Calculated properties

| crystal | space group | system | theory | remark | result | experiment |
|---|---|---|---|---|---|---|
| HfN | P63/mmc | - | vdW-DF-cx | doubtful: the k-mesh, or the interpolation on it, may be too coarse | mean Fermi velocity 4.875 10⁵ m/s | - |
| ordered Hg0.25Zn0.75S | P3m1 | ε_biax = -1.5% in the (0001) plane | DFT (PBE) | doubtful | mean electronic relative permittivity 6.913; long-wavelength refractive index (mean over directions) 2.629 | - |
| ordered RbAuI2.5Cl0.5 | Cm | ε_biax = -1% in the (100) plane | DFT (r2SCAN) | - | hole mass (harmonic mean over directions) 0.300 m_e; energy relative to the unstrained cell 0.937 meV/atom; mean in-plane stress, positive in tension -0.346 GPa | - |
| MgGe2ZrO5 | P3m1 | ε_biax = +1.5% in the (0001) plane | optB88-vdW | - | hole mass (harmonic mean over directions) 4.073 m_e | - |
| cubic Rb3Bi | Fm-3m | +1.5% uniaxial strain along [111], other dimensions held | PET-OMat-S (machine-learned potential) | - | energy relative to the unstrained cell 0.630 meV/atom; uniaxial stress, positive in tension 0.269 GPa | - |
| HfWO4 | Pc | - | MACE-MPA-0 (machine-learned potential) | - | bulk modulus 187 GPa | - |
| TiVO4 | P-421m | - | PBE+U | - | largest spin moment on one atom 0.998 μB | - |
| Co3Fe | P-3m1 | - | PET-OMat-S (machine-learned potential) | - | elastic constant C44 40.80 GPa; Poisson's ratio (Hill average) 0.320; longitudinal speed of sound in a polycrystal 4.856 km/s; transverse speed of sound in a polycrystal 2.500 km/s; elastic Debye temperature 374.3 K | - |
| corundum V2O3 | R-3c | - | PBEsol+U | - | calculated band gap 0.00 eV | V2O3 (monoclinic, antiferromagnetic insulator, C2/c): band gap 0.75 eV (single crystal, optical conductivity) |
| Ti2CSn MAX phase | P63/mmc | ε_biax = +1.6% in the (0001) plane | WC | without LO-TO splitting | highest zone-center phonon 606 cm⁻¹ | - |
| Ca2Mn3O8 | C2/m | - | DFT (PBEsol) | - | mean distance from the Ca site to its 5 nearest neighbours 2.301 Å | - |
| NaGaSeTe | P63mc | - | PBE+D3 | doubtful: it includes the strain energy of another functional's geometry | formation energy -0.18 eV per atom | - |
| ordered BaZr0.5Ti0.5O3 | P4mm | ε_biax = +2% in the (001) plane | rigid-ion Morse (force field) | doubtful | energy relative to the unstrained cell 10.74 meV/atom; mean in-plane stress, positive in tension 5.975 GPa | - |
| yavapaiite-type BaMoP2O8 | - | ε_biax = -0.8% in the (001) plane | DFT (PBEsol) | doubtful | density of states within about 0.4 eV of the Fermi level 0.247 states/eV per atom; spin polarisation near the Fermi level 99.30 % | - |
| ordered ScIn0.5Al0.5O3 | R3 | at 6 gigapascals | DFT (r2SCAN) | - | lowest optical phonon at the zone centre (negative if imaginary) 178.9 cm⁻¹; mean electronic relative permittivity 4.071; long-wavelength refractive index (mean over directions) 2.018; birefringence (extraordinary less ordinary index) -0.059 | - |
| AlNbO4 | P-4m2 | - | hybrid DFT (HSE06) | - | calculated smallest direct gap 3.624 eV | - |